Simulation summary

Compound, Symmetry, Case, expt., Functional, Volume [Å³ per atom]
L12 VPd₃, -, "biaxial ε_∥ = -1%, (001) plane", unstrained VPd3 (I4/mmm): volume = 14.34 Å³/atom (diffraction), MACE-MPA-0 (machine-learned potential), 15
CaS₂C₂O₆F₆, R3̄, "biaxial ε_∥ = +2.4%, (0001) plane", -, PET-OMat-S+D3(BJ) (machine-learned potential), 16